Cu7Si6O18 [R3] was studied in DFT (r2SCAN), where its volume equals 15 Å³/atom.

Within r2SCAN+rVV10, the LuTaOs2 (110) surface [Fm-3m] is found to have a surface energy of 2.8 J/m2.

Within r2SCAN+rVV10, K24Mg3InI32 [Fm-3m] is found to have a volume of 44 Å³/atom.

Within DFT (r2SCAN), the AgAu2 (001) surface [P2/m] is found to have a surface energy of 0.8 J/m2.

Ti2GaGe2Sb [Cmcm] was studied in DFT (r2SCAN), where its formation energy equals -0.4 eV/atom.

Within DFT (r2SCAN), ZrCu4Al [F-43m] is found to have a formation energy of -0.2 eV/atom.

the HfNb5C6 (131) surface [C2/m] was studied in DFT (r2SCAN), where its work function equals 3.5 eV.

Within r2SCAN+rVV10, BaPt4Sb6 [R-3] is found to have a magnetic moment of 0.0 μB/atom.

Zr5ZnSn3 [Pnma] was studied in DFT (r2SCAN), where its shear modulus equals 58 GPa and its Young's modulus equals 147 GPa.

Within DFT (r2SCAN), VMoC [P3m1] is found to have a bulk modulus of 260 GPa.

Experiment gives MgCrO4 (Cmcm) a volume of 11.78 Å³/atom (diffraction). Within r2SCAN+U, MgCrO4 (magnesium chromate) [Cmcm] is found to have a volume of 12 Å³/atom.

The (11-20) surface of La2MgGeO6 [R-3] (against: GaAs) was studied in HSE06, as a correction to r2SCAN, where its ionisation energy by HSE06 equals 7.38 eV and its electron affinity by HSE06 equals 1.27 eV.